Calculated properties

We ran hybrid DFT (HSE06) on CsPrCdSe₃ in Cmcm (under biaxial strain of -1% in the (001) plane) and found that its largest spin moment on one atom is 1.999 μB. We ran DFT (r2SCAN) on SrCd₂Br₆ in C2/m (remark: doubtful) and found that its hole mass (harmonic mean over directions) is 1.428 m_e. We ran DFT-PBEsol on FeCoNi₂ in Pmm2 (shear strain of +1.5% between the [001] and [100] directions) and found that its density of states within about 0.2 eV of the Fermi level is 0.733 states/eV per atom, its spin polarisation near the Fermi level is -56.21 %, its largest spin moment on one atom is 2.730 μB, its energy relative to the unstrained cell is 1.246 meV/atom and its shear stress is 2.506 GPa. We ran DFT (r2SCAN) on CdZnGeSe₄ in I4̄ and found that its volume is 25.7 Å³ per atom. When Cu₂NiSnO₄ in P2/m (spin spiral with a rotation angle of 90°) is calculated with DFT-PBEsol, the largest spin moment on one atom is 1.490 μB and the energy relative to the parallel start is -7.528 meV per Ni atom. We ran GW (G0W0@r²SCAN) on stannite-type Cu₂ZnSiTe₄ (under biaxial strain of +3% in the (110) plane) and found that its calculated smallest direct gap is 0.728 eV. Experimentally, unstrained Cu2ZnSiTe4 (stannite, I-42m) has a band gap of 1.47 eV (300 K, direct). When C₂₈H₂₄N₂O₄S₄ in P1̄ (at p = 1 GPa) is calculated with r²SCAN+D3(BJ), the lattice constant a is 4.602 Å, the lattice constant b is 10.78 Å, the lattice constant c is 12.42 Å, the density is 1.645 g/cm³, the mean distance to the nearest neighbour is 1.202 Å and the shortest distance from C to its first shell of neighbours is 1.079 Å. When Na2AuCuSe2 in C2/m is calculated with PET-OMAD-S+D3(BJ) (machine-learned potential), the energy of formation is -0.44 eV per atom. When Co6LiZnGa4 in I4/mmm (-0.5% biaxial strain in the (100) plane) is calculated with hybrid DFT (HSE06), the calculated band gap is 0.00 eV. We ran DFT-PBEsol on NiCu6Zn in P4/mmm and found that its energy of formation is -0.04 eV per atom. We ran hybrid DFT (HSE06) on Nb₄Ta₃Mo₂ in P3̄m1 and found that its bulk modulus is 209 GPa. We ran r²SCANh on MnGeF₄ in R3̄m and found that its calculated band gap is 4.67 eV. We ran r²SCAN+rVV10 on Hf₃Ni₂Si₃Ge in Cm and found that its energy of formation is -0.77 eV per atom. We ran SevenNet-l3i5 (machine-learned potential) on Hf₅Mo₄Fe in P4/mmm and found that its volume is 17.8 Å³ per atom. We ran DFT-PBEsol on Sr3Bi2 in R-3c and found that its lattice constant a is 8.492 Å, its lattice constant c is 21.50 Å, its density is 5.052 g/cm³ and its mean distance to the nearest neighbour is 3.288 Å. When TaMnPd₆ in P4/mmm is calculated with DFT-PBEsol (remark: doubtful), the magnetocrystalline anisotropy (positive for an easy axis) is 0.027 meV/atom and the magnetocrystalline anisotropy per volume (positive for an easy axis) is 0.297 MJ/m³. We ran hybrid DFT (HSE06) on CuMn₂IO₆ in R3 (remark: doubtful: it includes the strain energy of another functional's geometry) and found that its energy of formation is -0.88 eV per atom. We ran EAM (force field) on Fe₂PdNi₅ in Pbam (under biaxial strain of -0.5% in the (001) plane) and found that its energy relative to the unstrained cell is 0.237 meV/atom and its mean in-plane stress, positive in tension is -0.672 GPa. When Sc₃Rh₂Ag₃ in P6̄2m is calculated with DFT (r2SCAN), the density is 7.581 g/cm³, the mean distance to the nearest neighbour is 2.751 Å, the lattice constant a is 7.262 Å, the lattice constant c is 3.186 Å and the mean distance from the Rh site to its 9 nearest neighbours is 2.763 Å. We ran rev-vdW-DF2 on ZrSe3 in Cmcm (at 4 GPa) and found that its calculated band gap is 0.00 eV. Experimentally, ZrSe3 (ZrSe3 type, P21/m) at ambient pressure has an optical gap of 1.25 eV. We ran HSE06+D3(BJ) on C₂H₇N₃S₂ in P1̄ (remark: doubtful) and found that its hole mass (harmonic mean over directions) is 4.346 m_e. We ran B3PW91 on high-pressure clinoenstatite (MgSiO3) in C2/c and found that its calculated band gap is 6.93 eV. As measured, MgSiO3 (enstatite, Pbca) has a band gap of 8.8 eV (300 K, normal-incidence specular reflectance). When AgIn₆Sn in P4/mmm is calculated with MS0, the density of states within about 0.2 eV of the Fermi level is 0.406 states/eV per atom. We ran MACE-MPA-0 (machine-learned potential) on Ba2HfTaO6 in P4/mmm and found that its bulk modulus is 153 GPa. We ran hybrid DFT (HSE06) on PbCd₂Se₃ in P3m1 and found that its volume is 32.2 Å³ per atom. When Cu2CdIn2Se5 in Cm (+1.6% biaxial strain in the (001) plane) is calculated with DFT-PBEsol, the volume is 25.1 Å³ per atom. When Mg4Nb2O9 in P3 is calculated with MACE-MPA-0 (machine-learned potential), the energy of formation is -2.75 eV per atom. In the lab, Mg4Nb2O9 (P-3c1) shows a formation enthalpy of -4424 kJ/mol (powder, DSC heat of reaction of MgO with Nb2O5). When Ca2BiPO6 in Cmc21 is calculated with HSE06+BSE, the binding energy of the lowest direct exciton is 1.041 eV, the energy of the lowest bright exciton is 3.927 eV and the refractive index at 589 nm with excitons is 2.004. We ran DFT (r2SCAN) on Y₂PdAg in Fm3̄m (at the lattice parameters of Sc₂PdAg) and found that its elastic constant C44 is 57.21 GPa, its Poisson's ratio (Hill average) is 0.387, its longitudinal speed of sound in a polycrystal is 5.111 km/s, its transverse speed of sound in a polycrystal is 2.196 km/s and its elastic Debye temperature is 277.4 K. We ran MACE-MPA-0 (machine-learned potential) on W₂V₂STe₇ in P3m1 (remark: doubtful: it includes the strain energy of another functional's geometry) and found that its energy of formation is -0.26 eV per atom. When TiMnAg₆ in P4/mmm is calculated with MACE-MPA-0 (machine-learned potential), the lowest optical phonon at the zone centre (negative if imaginary) is 71.95 cm⁻¹. When EuF3 in P63/m is calculated with DFT (r2SCAN), the density of states within about 0.2 eV of the Fermi level is 1.700 states/eV per atom, the spin polarisation near the Fermi level is 100 % and the largest spin moment on one atom is 5.818 μB.